We ran WC on a two-dimensional crystal of PbCdBr4 (+1% biaxial strain in its plane) and found that its conduction-band effective mass is 0.55 m0. When Sn2CSi5 [Cmm2] (-3% uniaxial strain along [100], other dimensions held) is calculated with WC (remark: doubtful), the E(ε) − E(0) is 8.318 meV atom⁻¹. We ran r²SCAN on AlN [Fm-3m, No. 225] and found that its incompressibility is 278 GPa. In the lab, it shows a bulk modulus of 295 GPa (powder, diamond anvil cell equation of state). We ran PBEsol on B20 CoSi and found that its average volume per atom is 10.6 Å3/atom. When ThCr2Si2-type BaRu2As2 (-2.25% biaxial strain in the (001) plane, other dimensions held) is calculated with PET-MAD-S 1.6 (machine-learned potential), the E(ε) − E(0) is 15.24 meV atom⁻¹ and the average in-plane stress (σxx + σyy)/2 (tensile > 0) is -5.286 GPa. When Zr2HfCN2 [I4/mmm] is calculated with MACE-MPA-0 (machine-learned potential), the lowest ω_opt(Γ) (< 0 if imaginary) is 136.3 1/cm. We ran SevenNet-0 (machine-learned potential) on Co4Cu [Cm, No. 8] (-2% uniaxial strain along [100]) and found that its average volume per atom is 11.1 Å3/atom. We ran LDA on Al6TeSe2S3 [Cm] and found that its theoretical band-gap energy is 1.10 eV.